Simulation summary

Calculations on TiTaOs₈ (space group No. 6) with DFT (r2SCAN) yield a bulk modulus B of 348 GPa.
In experiments on AgSbO3 (Fd-3m), the optical gap is 2.3 eV (at room temperature, by spectroscopic ellipsometry, on a polished pressed pellet). With hybrid DFT (HSE06), we obtain for defect pyrochlore AgSbO₃ a calculated direct gap E_g^dir of 2.12 eV.
With hybrid DFT (HSE06), we obtain for Be₁₅Al₄O₂₁ (space group No. 157) an energy relative to the most stable decomposition products of 50 meV/atom.
With GW (G0W0 from r2SCAN), we obtain for HgBrF₂ (space group No. 14) (start: r²SCAN) a calculated band gap E_g of 2.7 eV.
Calculations on ScPdAs (space group Pnma) with DFT (r2SCAN) yield a ΔE_f of -1.2 eV atom⁻¹.
With DFT (r2SCAN), we obtain for Ca5Zr3Ge6SiTeO28 (space group P1) a total magnetic moment per atom of 0.0 μ_B/atom.
Calculations on Sr₂N₃H (space group No. 9) with hybrid DFT (HSE06) yield a total magnetic moment per atom of 0.0 μ_B/atom.
With r2SCAN+U+rVV10, we obtain for CuFeO(OH)F₂ (space group No. 1) an E(lowest collinear) − E(spin spiral) of 1.9 meV per magnetic atom, a magnitude of the spin-spiral wave vector q of 317 ° per nm, a real-space periodicity of the spiral magnetic order of 11 Å and a departure from collinearity between the closest mutually rotated neighbouring moments in the spiral of 66 °.
With DFT (r2SCAN), we obtain for the (112) surface of MnAl3N4 (space group Cm) (remark: may be polar) a γ_surf of 2.1 J/m2.
Calculations on Cd₄AsPBr₂ (space group No. 121) with AFQMC on cohesion (with the RPA's size correction) yield an E_coh (AFQMC) of 2.16 eV atom⁻¹ and a relative correlation contribution to the cohesive energy of 47 %.
Calculations on NbV₂O₆ (space group No. 14) with r2SCAN+U yield a ΔE_f of -2.7 eV atom⁻¹.
Calculations on Mn2Nb20O17 (space group I4/mmm) (double counting: following, bands: pbesol, kelvin: 600) with PBEsol+DMFT at 600 K, paramagnetic yield a band gap of the paramagnetic state from DMFT of 0.0 eV, a DMFT local moment m_loc on long timescales of 3.64 μB and an equal-time local moment from DMFT of 3.91 μB.
As measured, TiSe2 (P-3m1) has a volume of 21.60 Å³/atom (diffraction). With r2SCAN+rVV10, we obtain for TiSe₂ (space group No. 227) a V/N of 22 Å^3/atom.
With r2SCAN+U+rVV10, we obtain for CoCO₃F (space group No. 2) a ΔE_f of -1.5 eV atom⁻¹.
With DFT (r2SCAN), we obtain for Mn₃Pb (100) (space group No. 63) a WF of 3.9 eV.
Calculations on Si2Bi2Se (space group P-3) with r2SCAN+rVV10 yield a mass density of 6.62 g/cm3, an energy relative to the most stable decomposition products of 74 meV/atom, a cohesive energy of 3.57 eV atom⁻¹ and an electronic density of states at the Fermi level N(E_F) of 0.09 per eV per atom.
Calculations on BiRuO₄ (space group No. 33) with DFT (r2SCAN) yield a total magnetic moment per atom of 0.0 μ_B/atom.
Calculations on SrAg₂S₂ (001) (space group No. 141) with DFT (r2SCAN) yield a γ_surf of 0.5 J/m2.
With r2SCAN+U+rVV10, we obtain for CrMoF₇ (space group No. 2) a V/N of 13 Å^3/atom.
Calculations on MnCo₂Ru₂B (space group No. 194) with DFT (r2SCAN) yield a calculated band gap E_g of 0.0 eV.
With DFT (r2SCAN), we obtain for the (211) surface of Heusler Co2FeGe (space group Fm-3m) a WF of 4.3 eV.
With DFT (r2SCAN), we obtain for W₂SiO₆ (space group No. 12) a V/N of 13 Å^3/atom.
Calculations on GaC (space group No. 5) with r2SCAN+rVV10 yield a mass density of 4.85 g/cm3, an energy relative to the most stable decomposition products of 39 meV/atom, a cohesive energy of 5.33 eV atom⁻¹ and an electronic density of states at the Fermi level N(E_F) of 0.13 per eV per atom.
Calculations on Ti₃NbP₅ (space group No. 160) with r2SCAN+rVV10 yield a V/N of 16 Å^3/atom.